Simulation summary

Ag2BiGaSe4 (space group I-4), on the lattice of Ag2InGaSe4
functional: SCAN
calculated Eg^dir: 1.583 eV

monoclinic InGa₃N₃Sb (space group Pm)
functional: LDA
remark: doubtful
density of states within about 0.2 eV of the Fermi energy: 0.176 states/eV per atom

rhombohedral HgSc₄As₄Se (space group R3m), -1.5% uniaxial strain along [11-20]
functional: HSE06
c lattice constant: 52.73 Å
theoretical density: 4.424 g/cm^3
avg. NN distance rNN: 2.610 Å
shortest Se–X distance (X in the first shell): 2.572 Å
distance from selenium to the furthest atom in its first coordination sphere: 2.748 Å
average lateral strain: 0.602 %

1T-HfSe₂ (space group P3̄m1)
functional: SCAN+rVV10
atomic volume: 25.0 Å³ per atom

trigonal Ti₂W₃S₄Se₆ (space group P3m1)
functional: LDA
remark: doubtful: it includes the strain energy of another functional's geometry
formation energy per atom: -0.74 eV per atom

monoclinic InGaAl₄N₅As (space group Cm)
functional: PBEsol
formation energy per atom: -0.78 eV per atom

Ca2Rh3Co2B4 (space group Fmmm)
functional: SevenNet-0 (machine-learned potential)
atomic volume: 13.0 Å³ per atom

tetragonal Pt₈Cu (space group I4/mmm)
functional: r²SCAN
atomic volume: 14.9 Å³ per atom

CsRbAu2Te2Se4 (space group C2), +1% uniaxial strain along [100], other dimensions held
functional: PBEsol
lowest q = 0 optical phonon frequency ν_opt (minus sign if imaginary): 20.31 1/cm

Sc2TeS (space group R3m), +2% biaxial strain in the (11-20) plane
functional: vdW-DF
atomic volume: 23.0 Å³ per atom

orthorhombic InPS₃ (space group Immm)
functional: r²SCAN
orientationally averaged electronic relative permittivity εr,∞: 6.170
orientationally averaged refractive index in the long-wavelength limit: 2.484

trigonal GeGa₄STe₆ (space group P3̄m1)
functional: r2SCAN+rVV10
remark: without LO-TO splitting
highest optical phonon frequency at Γ: 201 1/cm

LuScGe2O7 (space group C2), on the lattice of LaScGe2O7
functional: r²SCAN
lowest q = 0 optical phonon frequency ν_opt (minus sign if imaginary): 77.81 1/cm

orthorhombic CoNiB₂ (space group Amm2)
functional: HSE12s
atomic volume: 7.6 Å³ per atom

trigonal CdIr₂Sn₂ (space group P3̄m1), +2% biaxial strain in the (0001) plane
functional: HSE06
density of states within about 0.2 eV of the Fermi energy: 0.350 states/eV per atom
strain energy per atom: 10.97 meV/atom
average in-plane normal stress (+ tensile, − compressive): 4.406 GPa

wurtzite MgTe, -0.75% biaxial strain in the (0001) plane
functional: PET-OMAD-S+D3(BJ) (machine-learned potential)
remark: without LO-TO splitting
highest optical phonon frequency at Γ: 277 1/cm

orthorhombic PbHg₂ZnTe₄ (space group Pmm2)
functional: mBEEF
remark: doubtful: the gap is so narrow that the bands may be inverted
directional harmonic mean hole mass ⟨1/mh*⟩⁻¹: 0.709 mₑ

monoclinic Pb₃Sn₃Se₂Te₄ (space group C2/m)
functional: PET-MAD-S 1.6 (machine-learned potential)
formation energy per atom: -0.44 eV per atom

cubic ZrPtRuZn (space group F4̄3m)
functional: MS-B86bl
atomic volume: 15.7 Å³ per atom

orthorhombic Co₂PtNiAlSi (space group I2₁2₁2₁), -1.5% biaxial strain in the (100) plane
functional: HSE06
atomic volume: 13.0 Å³ per atom

orthorhombic LuY₂N₃ (space group Imm2)
functional: r²SCAN
lowest q = 0 optical phonon frequency ν_opt (minus sign if imaginary): 118.7 1/cm

orthorhombic MgMnPt₂ (space group Pmmm), +2.25% uniaxial strain along [110]
functional: PBEsol+DMFT
calculated band gap: 0.00 eV

rhombohedral PbGe₂Si₂ (space group R3m)
functional: SevenNet-l3i5 (machine-learned potential)
remark: without LO-TO splitting
highest optical phonon frequency at Γ: 355 1/cm

hexagonal ordered Mo₀.₇₅W₀.₂₅Te₂ (space group P6̄m2)
functional: HSE06
remark: doubtful: it includes the strain energy of another functional's geometry
ΔE_mix vs. P6̄m2 MoTe₂ and P6̄m2 WTe₂: -1.131 meV/atom

monoclinic Na₂YScSe₄ (space group P2/m)
functional: MACE-MPA-0 (machine-learned potential)
bulk modulus: 39 GPa

tetragonal LiClF₄ (space group I4̄)
functional: r2SCAN+D3(BJ)-ATM
total (electronic + ionic) dielectric constant: 5.7

tetragonal Mo₂Ge (space group P4/nmm)
functional: WC
density of states within about 0.2 eV of the Fermi energy: 0.838 states/eV per atom

In3Al4P7 (space group R3m)
functional: PET-OMat-S (machine-learned potential)
arithmetic mean of the Voigt and Reuss shear moduli: 37.95 GPa
modulus of elasticity (Hill average): 96.67 GPa
C11: 127.1 GPa
C12: 45.73 GPa
C13: 38.36 GPa
C33: 142.1 GPa

tetragonal NbMoN (space group P4/nmm)
functional: HSE06
C33: 578.2 GPa
C44: 148.8 GPa
isotropic Poisson ratio (VRH): 0.252
longitudinal wave velocity of the polycrystalline aggregate: 7.915 km s⁻¹
aggregate shear-wave velocity VS: 4.557 km s⁻¹
elastic Debye temperature θD: 654.8 K

rocksalt InTe, -3% uniaxial strain along [111], other dimensions held
functional: HSE06
calculated band gap: 0.00 eV
measured: unstrained InTe (tetragonal TlSe-type, I4/mcm): band gap 0.4 eV (77 K, scanning tunnelling spectroscopy)

monoclinic Na₂YBiTe₂Se₂ (space group P2/m)
functional: PBEsol
remark: doubtful
me*: 0.20 mₑ

monoclinic Al₅N₂AsSb₂ (space group Cm)
functional: HSE06
calculated band gap: 0.00 eV